LDA predicts that Ba2IrO4 (P4/mmm) (remark: not the ground state; doubtful: the moment doesn't fit the electron count, so bands are partly filled on this k-mesh) has a largest spin moment on one atom of 1.453 μB. Experimentally, Ba2IrO4 (I4/mmm) has an ordered moment of 0.34 μB (for Ir, muon spin rotation).

r2SCAN+SOC gives the (010) surface of W7Ag (Cmmm) (8.9 Å film) a calculated band gap of 0.00 eV.

PBEsol predicts that a Na atom occupying a Sr lattice site (9-fold site) in Sr2BN2F (Pnma) (1 of 16 replaced) (remark: doubtful) has a net spin moment of the cell of 0.436 μB and a largest spin moment on one atom of 0.036 μB.

BEEF-vdW predicts that a (110)-oriented surface of TiMoC (I41md) (thickness t = 6.0 Å) has a density of states within about 0.2 eV of the Fermi level of 0.625 states/eV per atom.

r2SCAN predicts that a (100)-oriented surface of TaNbIn (I4mm) (thickness t = 5.2 Å) has a surface energy of 2.23 J/m2.

AM05+U gives an In atom occupying a Sr lattice site (10-fold site) in palmierite-type Sr3V2O8 (x_In = 16.7%) (remark: doubtful) a net spin moment of the cell of 0.079 μB and a largest spin moment on one atom of 0.031 μB.

HSE06 predicts that a (010)-oriented surface of BaSn5Te6 (C2/m) (thickness t = 6.8 Å) (remark: doubtful) has a work function of 4.70 eV.

HSE06 gives a Ga atom occupying a Cu lattice site in L12 Au3Cu (1 of 8 replaced) a density of states within about 0.4 eV of the Fermi level of 0.252 states/eV per atom.